{"formula": "SrO", "sg": "P63/mmc", "xc": "r2SCAN", "bulk modulus B [GPa]": 75, "expt.": "SrO (Fm-3m): bulk modulus 91.2 GPa"}
{"formula": "trigonal MgV2O3", "sg": "P-3m1", "xc": "r2SCAN+U", "magnetization M [Bohr magnetons per atom]": 0.00}
{"formula": "monoclinic Pt2Ge3", "sg": "P2_1/c", "case": "no spin", "xc": "r2SCAN", "volume [Å³/atom]": 17.6}
{"formula": "cubic MnCuSn", "sg": "F-43m", "xc": "r2SCAN", "density ρ [g/cm^3]": 7.21, "cohesion energy [eV/atom]": 3.55, "density of states at the Fermi energy [per eV per atom]": 0.239}